## Pd₆Si₂Ge (space group P-6)
r²SCAN results
remark: doubtful: it includes the strain energy of another functional's geometry
enthalpy of formation: -0.65 eV per atom

## Ba₂AlSb (space group Amm2)
PBE+D3 results
remark: doubtful: it includes the strain energy of another functional's geometry
enthalpy of formation: -0.64 eV per atom

## M'-LuTaO4 (space group P2/c)
GGA-PBEsol results
enthalpy of formation: -3.32 eV per atom

## Zn₄TeSSe₂ (space group Pm)
PW91 results
enthalpy of formation: -0.60 eV per atom

## Cd₃ZnCl₈ (space group C2/m)
MACE-MPA-0+D3(BJ) (machine-learned potential) results
enthalpy of formation: -1.28 eV per atom

## rocksalt ScN (space group Fm-3m)
DFT-LDA results
remark: doubtful: it includes the strain energy of another functional's geometry
enthalpy of formation: -2.35 eV per atom
measured: formation enthalpy -285 kJ/mol (298 K)

## WGeSi (space group Cmcm)
DFT-LDA results
enthalpy of formation: -0.21 eV per atom

## SnPtSe₄ (space group P2/m)
PET-OMAD-S (machine-learned potential) results
remark: doubtful: it includes the strain energy of another functional's geometry
enthalpy of formation: -0.39 eV per atom

## BaFe2PAs (space group I4mm)
SevenNet-l3i5 (machine-learned potential) results
enthalpy of formation: -0.73 eV per atom

## HfZr₃TiN₅ (space group R3m)
DFT-LDA results
enthalpy of formation: -2.12 eV per atom

## TaMoN₂ (space group P3m1)
PET-OMAD-S (machine-learned potential) results
enthalpy of formation: -0.92 eV per atom

## VCl3 (space group R-3)
SevenNet-0 (machine-learned potential) results
remark: doubtful: it includes the strain energy of another functional's geometry
enthalpy of formation: -1.31 eV per atom
measured: formation enthalpy -580.8 kJ/mol (298 K, standard value quoted from the CRC Handbook)